First-principles data

formula  space group  system  measured  theory  calculated bandgap [eV]
(110)-oriented BaGeAs2 surface  I-42d, No. 122  10.5 Å thick film  -  DFT (LDA)  0.9
spinel MgSc2Se4  Fd-3m, No. 227  -  band gap 2.3 eV (powder, optical absorption)  DFT (r2SCAN)  1.5
(0001)-oriented D019 Co3Pt surface  -  8.2 Å thick film  -  hybrid DFT (HSE06)  0.0
Sc2FeSiGe  C2/m, No. 12  -  -  HSE12s  0.0